Calculated properties

| Crystal | Symmetry | Case | experimental value | Method | Remark | Result |
|---|---|---|---|---|---|---|
| Ag2MgGeS4 | Fmm2 | - | - | hybrid DFT (HSE06) | - | theoretical band-gap energy 1.98 eV |
| CoNi2Si6 | P-3m1 | (0001) in-plane biaxial strain of +1% | - | DFT (PBE) | - | V/N 13.3 Å^3/atom |
| In2AlP2As | P3m1 | - | - | BLYP | - | θD from the mean sound velocity 311.2 K |
| Pb2HfTiO6 | Pmm2 | - | - | WC | - | theoretical band-gap energy 2.33 eV |
| In3GaP4 | Amm2 | +1.5% biaxial strain in the (001) plane | - | DFT-LDA | - | electron band mass 0.05 m_0 |
| SiGe | Imm2 | -0.8% axial strain in the [100] direction | - | PW91 | - | mh* (harmonic average over directions) 0.143 m_0 |
| SrPbHf2O6 | I-42m | - | - | DFT-LDA | - | theoretical band-gap energy 3.39 eV |
| RuNi3CuAl5 | P4mm | - | - | SevenNet-0 (machine-learned potential) | - | elastic stiffness coefficient c44 45.95 GPa; Hill-averaged Poisson ratio 0.402; isotropic aggregate VP 5.551 km s⁻¹; aggregate shear-wave velocity VS 2.245 km s⁻¹; θD from the mean sound velocity 324.3 K |
| MgGeN2 | R-3m | +1.6% axial strain in the [0001] direction | MgGeN2 (Pna21): band gap 4.28 eV (film, optical transmittance) | GW (G0W0 from PBE) | - | theoretical direct band gap 3.742 eV |
| SrHfO3 | P4/mbm | - | - | WC | - | energy per atom referenced to the Pm-3m structure -23.52 meV/atom |
| Sb | P6_3/mmc | - | volume 25.11 Å³/atom (diffraction) | DFT (r2SCAN) | - | V/N 29.8 Å^3/atom |
| Mg2Zn2Si4P3N5 | P1 | - | - | DFT (PBE) | - | electron band mass 0.61 m_0 |
| IrCo2Ga3 | P4/mmm | at 9 GPa | - | PET-OMat-S (machine-learned potential) | - | V/N 12.2 Å^3/atom |
| Al2NP | P-6m2 | - | - | PBE+D3(BJ) | without LO-TO splitting | maximum zone-center phonon frequency (no LO-TO splitting) 742 cm^-1 |
| Co2Ni2As3P | Pmm2 | external pressure of 5 GPa | - | DFT (PBEsol) | - | mean density of states in a window of roughly ±0.2 eV centred on EF 0.591 states/eV per atom |
| SnI2 | - | sheet, on the lattice of GeI2 | - | MS2 | - | mh* (harmonic average over directions) 0.807 m_0 |
| CaAgAs | P-62m | - | volume 21.32 Å³/atom (diffraction) | PET-OMAD-S (machine-learned potential) | - | V/N 20.6 Å^3/atom |
| In2GaAlN4 | P3m1 | - | - | HSE06@PBE | - | theoretical band-gap energy 1.51 eV |
| beta-BiI | - | - | band gap 0.09 eV (ARPES) | HSE06@PBE | - | theoretical direct band gap 1.184 eV |
| EuNi2As2 | I4/mmm | (001) in-plane biaxial strain of -1.6% | unstrained EuNi2As2 (tetragonal ThCr2Si2-type, I4/mmm): a = 4.114, c = 10.091 Å (single crystal, 300 K, diffraction) | DFT (PBE) | - | unit-cell parameter a 4.043 Å; c lattice constant 10.33 Å; mass density 8.242 g/cm^3; mean nearest-neighbor separation 2.523 Å; shortest As–neighbor distance in the first coordination shell 2.363 Å; largest As–ligand distance in the first coordination shell 2.363 Å |
| chalcopyrite MgSiN2 | - | - | - | DFT (PBE) | - | V/N 10.8 Å^3/atom |
| NbSiAs | P4/nmm | - | - | DFT (r2SCAN) | - | lowest optical phonon frequency at Γ (imaginary shown as negative) 101.0 cm^-1 |
| MgCd3Te4 | Pm | - | - | DFT (PBEsol) | - | unit-cell parameter a 7.497 Å; b-axis lattice constant 4.582 Å; c lattice constant 7.925 Å; mass density 5.318 g/cm^3; mean nearest-neighbor separation 2.799 Å |
| In5PAsSb3 | R3m | - | - | PET-OMat-S (machine-learned potential) | - | formation energy per atom -0.12 eV/atom |